{"compound": "RuPtSn2", "space_group": "P-3m1, #164", "method": "r2SCAN", "V/N [Å^3/atom]": 20}
{"compound": "K2Li4SrGe8Si16P24", "space_group": "P4/m, #83", "method": "r2SCAN", "V/N [Å^3/atom]": 22}
{"compound": "Si4O7Te", "space_group": "P-3", "method": "r2SCAN", "V/N [Å^3/atom]": 20}
{"compound": "Cs2InBr5", "space_group": "P4/mmm, #123", "method": "r²SCAN+rVV10", "V/N [Å^3/atom]": 40}
{"compound": "ScPtAl", "space_group": "P6_3/mmc, #194", "method": "r2SCAN", "V/N [Å^3/atom]": 17}
{"compound": "B2 RhIn", "method": "r2SCAN", "V/N [Å^3/atom]": 16, "experimental value": "volume = 16.32 Å³/atom (diffraction)"}
{"compound": "MgVPt6", "space_group": "Fm-3m, #225", "method": "r2SCAN", "V/N [Å^3/atom]": 15}
{"compound": "ScGa3O6", "space_group": "P2_1/m, #11", "method": "HSE06", "V/N [Å^3/atom]": 11}